When WNbCN in #25 is calculated with PBEsol, the ΔE_f is -0.7 eV/atom.
When ordered HgI₀.₂₅Cl₁.₇₅ in #6 is calculated with LDA (remark: doubtful), the volume is 26 A^3/atom.
We ran PBEsol on L12 Ni₃Mn (+1% equibiaxial strain in (111), other strain components zero) and found that its total magnetic moment per atom is 1.2 μB per atom. Experiment gives unstrained Ni3Mn (Pm-3m) a saturation moment per atom of 1.015 μB (ordered, annealed 3 weeks at 470 C, extrapolated to infinite field and 0 K, specific magnetization).
When PbPt₃S₄ in #47 is calculated with PET-OMat-S (machine-learned potential), the ΔE_f is -0.3 eV/atom.
We ran HSE06 on ScInAlN₃ in #156 (uniaxial [112̄0] strain of +0.75%) and found that its computed smallest direct gap is 2.963 eV.
We ran SevenNet-0 (machine-learned potential) on AgCuPdSn in #6 (-2.4% biaxial strain parallel to (100)) and found that its strain energy per atom is 5.823 meV/atom and its mean in-plane stress (negative in compression) is -2.263 GPa.
When NbW₃S₂Se₆ in #156 is calculated with GFN1-xTB (tight binding), the DOS near E_F (about ±0.4 eV) is 0.366 states/eV per atom.
We ran PBE on Hf₂Zr₂C₃N in #160 (uniaxial [0001] strain of -0.75%) and found that its lattice parameter a is 3.299 Å, its c lattice constant is 31.97 Å, its mass density is 9.747 g cm⁻³, its average nearest-neighbor distance ⟨d_NN⟩ is 2.295 Å, its minimum first-shell distance around Zr is 2.283 Å and its longest Zr bond length in the first coordination shell is 2.367 Å.
When Sr₂ZrTiO₆ in #123 is calculated with PBEsol, the volume is 13 A^3/atom.
We ran PBE+D3(BJ) on antifluorite Rb₂Se in #225 (+2.4% biaxial strain parallel to (110)) and found that its strain energy per atom is 3.708 meV/atom and its mean in-plane stress (negative in compression) is 0.565 GPa.
When TiO₂-II in #60 is calculated with PBE, the mass density is 4.211 g cm⁻³, the average nearest-neighbor distance ⟨d_NN⟩ is 1.880 Å, the lattice parameter a is 4.583 Å, the lattice constant b is 5.575 Å, the c lattice constant is 4.931 Å and the mean distance between the titanium site and the 7 closest atoms is 2.157 Å. Measurements on it find a density of 4.33 g/cm³ (columbite TiO2-II) and a = 4.531, b = 5.501, c = 4.906 Å (powder, on the paper's own axes).
We ran PBEsol on cubic Na₃SbS₄ (uniaxial [111] strain of +2%) and found that its wavenumber of the lowest-lying optical phonon at the Brillouin zone centre (negative if imaginary) is 59.31 1/cm, its ⟨ε_∞⟩ is 5.068 and its polarization-averaged long-wavelength refractive index is 2.251.
We ran rVV10 on VS2 in P-3m1 (+3.6% biaxial strain in the (0001) plane) and found that its computed VBM–CBM gap is 0.0 eV.
We ran SevenNet-0+D3(BJ) (machine-learned potential) on LaLuAl₂O₆ in #6 (remark: without LO-TO splitting) and found that its top zone-centre optical mode is 860 1/cm.
When LaYPt4Ga4 in P4mm is calculated with PET-MAD-S 1.6 (machine-learned potential), the elastic stiffness c11 is 134.5 GPa, the elastic stiffness c12 is 74.26 GPa, the elastic stiffness c13 is 112.4 GPa, the elastic stiffness c33 is 147.0 GPa and the elastic stiffness c44 is 27.68 GPa.
We ran PBE on CdZn5O6 in Cm (-3% biaxial strain in the (010) plane) and found that its longest O bond length in the first coordination shell is 2.187 Å and its lattice strain perpendicular to the (010) planes is 3.552 %.
We ran PBE+D3(BJ) on K₃SI in #146 and found that its elastic stiffness c13 is 10.14 GPa, its elastic stiffness c33 is 16.08 GPa, its elastic stiffness c44 is 8.23 GPa, its ν (Hill average) is 0.318, its polycrystalline longitudinal elastic wave velocity v_l is 3.040 km/s and its polycrystalline transverse sound velocity is 1.571 km/s.
When MgNb₂O₆ in #136 (-0.5% biaxial strain parallel to (001)) is calculated with MACE-MPA-0 (machine-learned potential), the strain energy per atom is 0.521 meV/atom and the mean in-plane stress (negative in compression) is -1.411 GPa.
When LiLaSb₂O₇ in #119 (-4.5% biaxial strain parallel to (001)) is calculated with LDA (remark: doubtful), the strain energy per atom is 27.73 meV/atom.
We ran PET-OMat-S (machine-learned potential) on Hf₂Nb₃ in #69 and found that its volume is 20 A^3/atom.
When BaCaF2Cl2 in R-3m (at 1 GPa) is calculated with HSE06@PBE, the computed smallest direct gap is 5.340 eV.
When TaWN2 in Pmm2 (+0.5% biaxial strain in the (010) plane) is calculated with PBEsol, the DOS near E_F (about ±0.2 eV) is 0.389 states/eV per atom, the mean carrier speed at the Fermi energy is 5.130 10⁵ m/s, the strain energy per atom is 1.300 meV/atom and the mean in-plane stress (negative in compression) is 4.155 GPa.
We ran PBEsol on SrMn₂As₂ in #164 (magnetic moments reversed on every other (112̄0) plane) and found that its largest on-site spin moment is 3.579 Bohr magnetons. In the lab, SrMn2As2 (trigonal CaAl2Si2-type, P-3m1) shows an ordered moment of 3.6 μB (for Mn, neutron diffraction).
When Sc₂SeTe₂ in #160 is calculated with revPBE, the hole eff. mass (directional harmonic avg.) is 0.260 m0.
We ran rigid-ion Morse (force field) on Sr₂TiSnO₆ in #123 and found that its volume is 13 A^3/atom.
We ran RPBE on HfTiVN₃ in #15 (remark: doubtful: it includes the strain energy of another functional's geometry) and found that its ΔE_f is -1.5 eV/atom.
When Y2Se3 in R-3m is calculated with LDA, the Hill-averaged shear modulus G_H is 17.71 GPa, the Young's modulus (Voigt–Reuss–Hill average) is 45.43 GPa, the elastic stiffness c11 is 94.85 GPa, the elastic stiffness c12 is 25.29 GPa and the elastic stiffness c13 is 14.52 GPa.
When 2H-Si₀.₅Ge₀.₅ is calculated with PBE, the Hill-averaged shear modulus G_H is 55.78 GPa, the Young's modulus (Voigt–Reuss–Hill average) is 133.7 GPa and the total-energy difference E − E_Pmma is 20.19 meV/atom.
When SrVO₂Se in #123 (keeping the SrNbO₂Se lattice) is calculated with PW91 (remark: doubtful), the spin polarisation in the vicinity of the Fermi level is 98.50 % and the largest on-site spin moment is 1.061 Bohr magnetons.
We ran PET-MAD-S 1.6 (machine-learned potential) on In₂Al₂PBi₃ in #25 and found that its Hill-averaged shear modulus G_H is 23.02 GPa and its Young's modulus (Voigt–Reuss–Hill average) is 59.10 GPa.
When In₂SbBi in #99 (at 6 GPa) is calculated with PBE+D3(BJ), the relative change in volume ΔV/V_0 is -10.63 %.
We ran PBE on cubic perovskite SrNbO3 in Pm-3m and found that its wavenumber of the lowest-lying optical phonon at the Brillouin zone centre (negative if imaginary) is 89.85 1/cm.